Formula, Symmetry, Method, Remark, Result, lab value
Ba2 Cr2 F11 K1, I4/mmm, DFT-HSE06, -, calculated E_gap 5.88 eV, -
Ag1 Cu2 La3, P4/mmm, DFT-r2SCAN, -, "width of the hyperbolic frequency range 0.00 eV; mean ε2 over 800–2500 nm (interband only, no Drude term) 23", -
Al1 N1 O1 Sr1, Pca2₁, DFT-r2SCAN, -, mean atomic volume 14.2 Å3/atom, -
Au2 F8 Hg1, P4/mcc, DFT-r2SCAN, -, VB1–VB2 splitting 0.00 eV, -
Cu3 Eu1 Pd2, P6/mmm, DFT-r2SCAN, -, absorption cross section per unit volume of a small sphere in water from 400 to 700 nm 20 μm²/μm³; absorption cross section per unit volume of a small sphere in water from 700 to 1350 nm 5.9 μm²/μm³, -
Ca2 Mg1 S3, P-3m1, DFT-r2SCAN, -, B/G 1.53; speed of longitudinal sound waves 6.90 km/s; shear sound velocity 4.08 km/s; average acoustic velocity 4.52 km/s; Θ_D 486 K; minimum lattice thermal conductivity 1.1 W/m-K, -
Ca1 Np3 O12 Rb4, Im-3m, r²SCAN+U, -, average net Bader charge per Rb atom 0.85 e; average net Bader charge per Ca atom 1.64 e; average net Bader charge per Np atom 2.83 e; average net Bader charge per O atom -1.13 e, -
O6 Si2 Ti1, Pbca, DFT-r2SCAN, -, V_zz at the Ti nucleus -1.98 ×10²¹ V/m²; asymmetry parameter η of the Ti EFG tensor 0.70; absolute value of eQV_zz/h at the titanium nucleus 11.8 MHz; maximum titanium nuclear quadrupole resonance (NQR) frequency 2.40 MHz, -
GaAl2P3, Cc, r²SCAN shifted to the HSE06 gap, -, RI (long-wavelength limit) 2.79; electronic dielectric constant 7.77; 589 nm refractive index 2.99; long-wavelength refractive-index anisotropy 0.002; optical anisotropy Δn (589 nm) 0.004; photon energy at which the direct absorption coefficient reaches 1 μm⁻¹ 3.36 eV, -
CsSrI3, Cmcm, r²SCAN+rVV10, -, CBM effective mass 0.60 m_e, -
Co1 Cu1 Zr2, P2₁/m, DFT-r2SCAN, -, stiffness coefficient c11 187 GPa; stiffness coefficient c12 96.9 GPa; stiffness coefficient c13 103 GPa; stiffness coefficient c22 156 GPa; stiffness coefficient c23 112 GPa; stiffness coefficient c33 148 GPa, -
Ba2 O5 Rb1 Ta1, Immm, r²SCAN shifted to the HSE06 gap, -, photon energy at which the direct absorption coefficient reaches 1 μm⁻¹ 5.21 eV; calculated absorption edge offset above E_g 0.42 eV; photon energy at which the direct absorption coefficient reaches 10 μm⁻¹ 5.45 eV; coefficient of direct absorption for 589 nm light 0.00 per μm; η_max of an ideal 0.5 μm thick solar cell (direct transitions only) 0.0 %, -
Cs1 Ir1 O8 S2, C2/m, r²SCAN shifted to the HSE06 gap, -, RI (long-wavelength limit) 1.72; electronic dielectric constant 2.95; 589 nm refractive index 1.74; long-wavelength refractive-index anisotropy 0.021; optical anisotropy Δn (589 nm) 0.026; Abbe value 45, -
Er1 Li1 O8 W2, P2/c, DFT-r2SCAN, -, formation energy from the elements -2.77 eV atom⁻¹, -
Ga1 Ge1 La1 Zn2, P4/nmm, DFT-r2SCAN, -, real part of the dielectric function at 633 nm 3.3; ε″(633 nm) 26, -
F5 Fe1 Sr1, C2/c, r²SCAN+U, -, mean atomic volume 16.1 Å3/atom, F5 Fe1 Sr1 (P21/c): volume 13.46 Å³/atom (diffraction)
C2 Nb1 Sc3 Sn2, P3m1, DFT-r2SCAN, -, bandgap calculated with spin–orbit coupling (SOC) 0.00 eV, -
Mn1 Sc1 Si1, P-62m, DFT-r2SCAN, "metallic, and in good metals electrons carry most of the heat", "κ_e at 300 K (Wiedemann–Franz, PBEsol) 5.2 W/m-K; B/G 1.31; speed of longitudinal sound waves 6.76 km/s; shear sound velocity 4.16 km/s; average acoustic velocity 4.59 km/s; Θ_D 537 K; minimum lattice thermal conductivity 1.3 W/m-K", -
C₄H₁₀N₄O₂, C2/c, r²SCAN+rVV10, -, VB1–VB2 splitting 0.00 eV, -
Ca2 Si1 Zn1, Amm2, DFT-r2SCAN, "metallic, and in good metals electrons carry most of the heat", "κ_e (Wiedemann–Franz, 300 K) 21 W/m-K; B/G 1.41; speed of longitudinal sound waves 5.52 km/s; shear sound velocity 3.34 km/s; average acoustic velocity 3.69 km/s; Θ_D 375 K; minimum lattice thermal conductivity 0.79 W/m-K", -
As1 Br6 Cu2 K1, R-3, r²SCAN+rVV10, -, VB1–VB2 splitting 0.00 eV, -
Pt1 Te6 V2, C2/m, r²SCAN+rVV10, -, Te 5p orbital occupancy per atom 4.2; Te 5p-band center vs. E_F (occupied states) -3.26 eV, -
Bi1 Pt2 Zr2, P4/mbm, DFT-r2SCAN, -, average net Bader charge per Zr atom 1.75 e; average net Bader charge per Pt atom -1.65 e; average net Bader charge per Bi atom -0.20 e, -
Co4 P2 Zr1, P4₂/mnm, DFT-r2SCAN, -, magnetic moment 0.00 μB/atom, -